VCrH in Cm by MACE-MPA-0 (machine-learned potential) → volume 9.1 Å³/atom
W$_{3}$GeSi$_{5}$ in Cm, In$_\text{Si}$ defect (site 5 of 5), sublattice concentration 1/15 by GGA-PBEsol → substitution energy 2.32 eV
sinoite (disilicon dinitride oxide), V$_\text{N}^{×}$ defect, pure-element reservoirs, 30-atom supercell by PET-OMat-S (machine-learned potential) → defect formation energy 5.15 eV
titanium(IV) oxide(B), (001) surface plane, 12.7 Å thick layer by GGA-PBE → ionization energy 6.91 eV; vs expt.: TiO2 (P42/mnm): ionisation energy = 7.36 eV (single crystal, (001) face, photoelectron spectroscopy)